crystal  symmetry  case  experiment  functional  remark  result
Ga8P6AsSb  Amm2  neutral P vacancy (site 2 of 3), 32-atom cell  -  r2SCAN  -  average outward displacement of the defect's nearest neighbors -0.081 angstrom; maximum host-atom displacement Δr_max 0.172 angstrom
Bi12SnO20  No. 197  phosphorus-on-oxygen substitution (3-fold site), 1 out of 20  undoped Bi12SnO20 (I23): band gap = 2.86 eV (powder, 295 K, diffuse reflectance)  mBJ  doubtful  computed widest band gap in the vicinity of the Fermi level 1.798 eV
ScZrCoSi2  No. 12  neutral cobalt antisite on the zirconium site, 30-atom simulation cell, with respect to the elemental phases  -  HSE06  doubtful: it includes the strain energy of another functional's geometry  formation energy 1.23 eV
Hf3Mn2Ir  No. 123  chromium-on-manganese substitution, 1 out of 8  -  PBEsol  -  electronic density of states near the Fermi level (within about 0.4 eV) 0.805 states/eV per atom; spin polarisation near the Fermi level -27.62 %; cell spin magnetic moment 3.291 Bohr magnetons; largest atomic spin magnetic moment 1.545 Bohr magnetons
In4BN2As3  No. 8  -  -  HSE06  -  electronic density of states near the Fermi level (within about 0.4 eV) 0.101 states/eV per atom
Co5Ge3  No. 193  -  -  LDA  -  net magnetic moment μ 0.34 μ_B/atom
(11-20) KLiRhF6 surface  No. 149  t_film = 10.5 Å  -  PBEsol  -  largest atomic spin magnetic moment 0.604 Bohr magnetons
La2NbO5  No. 87  neutral oxygen vacancy (next to 1 Nb), 32-atom simulation cell, with respect to the elemental phases  -  HSE06  doubtful: it includes the strain energy of another functional's geometry  formation energy 4.68 eV
Sn2PtSe6  R-3  sheet, 2 layers  -  rev-vdW-DF2  -  E_vac − E_VBM 6.15 eV
TiTaW2Mo4  No. 166  niobium-on-titanium substitution, x_Nb = 16.7%  -  PBEsol  -  electronic density of states near the Fermi level (within about 0.4 eV) 0.581 states/eV per atom
ZrS2  No. 166  atomically thin sheet, 2 layers thick  ZrS2 (P-3m1): ionisation energy = 6.9 eV (single crystal, (001) face, photoemission threshold)  N12  -  E_vac − E_VBM 6.35 eV
PtAu4  No. 87  neutral gold vacancy, 30-site supercell, μ_Pt at the Pt-rich limit  -  HSE06  doubtful: it includes the strain energy of another functional's geometry  formation energy 0.88 eV